First-principles data

* Hf2TiCN2 in P3m1: DFT (PBEsol) elastic constant C33 474.7 GPa, elastic constant C44 201.5 GPa, Drude plasma energy (mean over directions) 6.174 eV, Drude plasma energy (in the basal plane) 6.507 eV, Drude plasma energy (along c) 5.447 eV, resistivity times mean free path, ρλ (mean over directions) 9.669 10⁻¹⁶ Ω m²
* rock-salt MgS in Fm-3m, +1% biaxial strain in the (001) plane: DFT (PBEsol) mean electron effective mass 0.35 m_e
* Al3NiAgIr in P4mm: PET-OMat-S (machine-learned potential) lowest optical phonon at the zone centre (negative if imaginary) 61.13 cm⁻¹
* rock-salt CaSe in Fm-3m, at 2 GPa: DFT (PBE) calculated smallest direct gap 2.876 eV; vs measured: CaSe (Fm-3m) at ambient pressure: smallest direct gap 4.9 eV
* TiSi2C3 in I-4m2, +2% (001) biaxial strain: DFT (PBEsol) lattice constant a 3.207 Å, lattice constant c 13.34 Å, density 3.390 g/cm³, mean distance to the nearest neighbour 1.929 Å, shortest distance from Si to its first shell of neighbours 1.905 Å, longest distance from Si to its first shell of neighbours 1.930 Å
* ordered Sc0.5In0.5N in R-3m: DFT (PBEsol) elastic constant C13 102.3 GPa, elastic constant C33 358.8 GPa, elastic constant C44 86.02 GPa, Poisson's ratio (Hill average) 0.263, longitudinal speed of sound in a polycrystal 7.230 km/s, transverse speed of sound in a polycrystal 4.099 km/s
* IrRu5 in R32: DFT (PBEsol) resistivity times mean free path, ρλ (in the basal plane) 5.842 10⁻¹⁶ Ω m², resistivity times mean free path, ρλ (along c) 4.330 10⁻¹⁶ Ω m², Poisson's ratio (Hill average) 0.250, longitudinal speed of sound in a polycrystal 6.681 km/s, transverse speed of sound in a polycrystal 3.855 km/s, elastic Debye temperature 536.1 K
* ZB GaAs, pressurized to 2 GPa: DFT (PBEsol) bulk modulus 79 GPa; vs measured: GaAs (zincblende, F-43m) at ambient pressure: bulk modulus 75.5 GPa (300 K)
* TaZrB2 in P4/mmm: MACE-MPA-0 (machine-learned potential) shear modulus (Hill average) 130.8 GPa, Young's modulus (Hill average) 328.1 GPa, elastic constant C11 383.1 GPa, elastic constant C12 192.2 GPa, elastic constant C13 91.97 GPa, elastic constant C33 484.7 GPa
* Ba2N in R-3m, +3% biaxial strain in the (0001) plane, other dimensions held: rVV10 density of states within about 0.2 eV of the Fermi level 0.616 states/eV per atom, mean Fermi velocity 2.790 10⁵ m/s
* WTa2CN2 in P3m1: PET-MAD-S 1.6 (machine-learned potential) lowest optical phonon at the zone centre (negative if imaginary) 117.1 cm⁻¹
* BN in Fmm2, pressurized to 4 GPa: rev-vdW-DF2 longest distance from B to its first shell of neighbours 1.445 Å, change in volume -7.972 %